DFT results

## CoNi3Cu2Sn2 [Fmmm], at 1.5 GPa
r²SCAN results
min. optical phonon freq. at Γ (imag. as negative): 73.97 cm⁻¹

## Sc-Ti-Zr-Cu compound ScTiZr$_{6}$Cu$_{4}$ [I4mm]
SevenNet-l3i5 (machine-learned potential) results
min. optical phonon freq. at Γ (imag. as negative): 55.01 cm⁻¹

## cubic antiperovskite Ca$_{3}$GeO [Pm-3m], at p = 2 GPa
r²SCAN results
remark: doubtful
min. optical phonon freq. at Γ (imag. as negative): 97.47 cm⁻¹

## ordered W$_{0.5}$Mo$_{0.5}$Ru [P4/mmm]
DFT-LDA results
min. optical phonon freq. at Γ (imag. as negative): 123.8 cm⁻¹

## barium strontium copper arsenide BaSrCuAs$_{2}$ [Cmc2$_{1}$], under +3% shear between [001] and [010]
GGA-PBEsol results
min. optical phonon freq. at Γ (imag. as negative): 52.57 cm⁻¹

## LiSr2AgO4 [P4/mmm]
HSE03+SOC results
min. optical phonon freq. at Γ (imag. as negative): 95.25 cm⁻¹

## barium copper oxide BaCu$_{3}$O$_{4}$ [Cmmm]
GGA-PBEsol results
min. optical phonon freq. at Γ (imag. as negative): 104.3 cm⁻¹

## W-Ti compound WTi$_{5}$ [R32]
r²SCAN results
min. optical phonon freq. at Γ (imag. as negative): 73.57 cm⁻¹

## lithium thorium tin selenide Li$_{2}$ThSnSe$_{4}$ [P2/m]
r²SCAN results
min. optical phonon freq. at Γ (imag. as negative): 21.05 cm⁻¹

## Cr-Fe-Pd compound CrFe$_{2}$Pd$_{2}$ [I4/mmm], at p = 1.5 GPa
GGA-PBEsol results
remark: doubtful
min. optical phonon freq. at Γ (imag. as negative): 102.4 cm⁻¹

## stannite-type Cu$_{2}$HgSnSe$_{4}$, +1.5% uniaxial deformation along [110]
N12 results
min. optical phonon freq. at Γ (imag. as negative): 38.49 cm⁻¹

## CeCo2P2 [I4/mmm]
r²SCAN results
remark: doubtful
min. optical phonon freq. at Γ (imag. as negative): 152.4 cm⁻¹

## MgSnO3 [P21/m], -1.6% uniaxial strain along [010]
r²SCAN results
min. optical phonon freq. at Γ (imag. as negative): 93.83 cm⁻¹

## InAl5N4As2 [R3]
PET-OMAD-S (machine-learned potential) results
min. optical phonon freq. at Γ (imag. as negative): 97.13 cm⁻¹

## TeO$_{2}$ [C2]
r²SCAN results
remark: doubtful: it relaxed to a cell whose proportions differ from the given one's by over 8%
min. optical phonon freq. at Γ (imag. as negative): 103.7 cm⁻¹
average high-frequency dielectric constant: 4.491
long-wavelength refractive index n$_{∞}$ averaged over polarisation directions: 2.119
experiment: TeO2 (alpha, tetragonal paratellurite, P41212): electronic permittivity = 5.38 (single crystal, along c, 300 K, FT-IR reflectance); TeO2 (phase not stated): refractive index = 2.26 (at 633 nm, circularly polarised light)

## Ta-Mo-Rh-Pt compound TaMoRhPt [Pmmm]
HSE results
min. optical phonon freq. at Γ (imag. as negative): 119.1 cm⁻¹